Computed values

| Formula | Space group | Case | expt. | Method | Result |
|---|---|---|---|---|---|
| orthorhombic SrMgF4 | Cmc21 | - | - | a hybrid's calculation of manganese's light (HSE06 ΔSCF on r2SCAN+U's structure, scaled to measurement) | photon energy of Mn(II) emission 2.007 eV |
| Sr2GeO4 | P21/c | - | - | an estimate of Ce³⁺'s light (r2SCAN+U ΔSCF and a learned potential's force constants) | estimated Ce³⁺ Stokes shift 0.53 eV; est. emission FWHM per band (Ce³⁺ doublet, 300 K) 286 meV |
| triclinic AuZr7O16 | P1 | - | - | r2SCAN | shear modulus 97 GPa; elastic modulus (E) 251 GPa |
| cubic GaAs | - | - | band gap 1.35 eV (direct) | HISS | computed bandgap energy Eg from HISS 1.73 eV; computed excess of the smallest direct bandgap over the fundamental bandgap at the HISS level 0.00 eV |
| cubic ZnGeF6 | Fm-3m | - | - | r2SCAN | V/N 13.8 Å3/atom |
| hexagonal K3P | P63/mmc | - | - | HSE06 | computed bandgap energy 0.89 eV |
| monoclinic N2S3O2 | C2/c | - | - | HSE06 | computed bandgap energy 2.14 eV |
| tetragonal Pd4Au3Ga | I4/mmm | - | - | r2SCAN | shear modulus 40 GPa; elastic modulus (E) 111 GPa |
| orthorhombic VOCl | Pmmn | - | formation enthalpy -607 kJ/mol (298 K) | r2SCAN+U+rVV10 | heat of formation -2.10 eV per atom |
| monoclinic La4Zn3O9 | C2/c | element: O | - | r2SCAN | O vacancy formation energy E_vac at the surface 3.06 eV |
| hexagonal Ti5Sn3O | P63/mcm | (10-10) face, slab: large | - | r2SCAN | Ead of F using r²SCAN -2.391 eV |
| rhombohedral ZnAlAsS | R3m | (11-20) face | - | the study of adsorption in HSE06+D4 (starting from r2SCAN's structures) | adsorption energy ΔE_S calculated with HSE06+D4 -0.20 eV |
| AgAlO2 | P63/mmc | - | volume 11.09 Å³/atom (diffraction) | r2SCAN+U+rVV10 | V/N 10.9 Å3/atom |
| calciotantite (CaTa4O11) | - | - | band gap 4.4 eV (powder) | an optimally tuned hybrid with spin-orbit coupling | computed bandgap energy 5.55 eV |
| monoclinic K2Ir3O8 | C2/m | - | - | r2SCAN | V/N 15.1 Å3/atom |
| SrInGeH | P3m1 | - | - | r2SCAN | D_calc 5.22 g/cm^3; energy above the convex hull of competing phases 3 meV atom⁻¹; cohesion energy 3.10 eV per atom |